DFT results

r²SCAN0 run on Zr2Ag in I4/mmm finished: unit-cell parameter a = 3.265 Å, lattice parameter c = 12.001 Å; vs measured: a = 3.253 Å (C11b)
LAK run on calcite-type GaBO3 in No. 167 finished: enthalpy of formation = -2.36 eV per atom
PBE run on LaTi2Al20 in Fd-3m finished: enthalpy of formation = -0.24 eV per atom
rVV10 run on M-type hexaferrite BaFe12O19 finished: net magnetic moment μ = 0.50 μB/atom; vs measured: saturation moment per atom = 0.625 μB (M-type hexagonal ferrite (magnetoplumbite), 0 K)
r2SCAN run on braunite (Mn7SiO12) finished: average volume per atom = 10.4 Å³ per atom; vs measured: volume = 10.38 Å³/atom (diffraction)
PBE run on half-Heusler HfCoSb in No. 216 finished: bulk elastic modulus = 141 GPa
optB88-vdW run on CdP4 in No. 14 finished: unit-cell parameter a = 5.309 Å, lattice parameter b = 5.200 Å, lattice parameter c = 7.716 Å, interaxial angle β = 99.51 deg; vs measured: a = 5.27, b = 5.19, c = 7.66 Å (X-ray diffraction, on the paper's own axes)
rev-vdW-DF2 run on CeCoIn5 in No. 123 finished: net magnetic moment μ = 0.13 μB/atom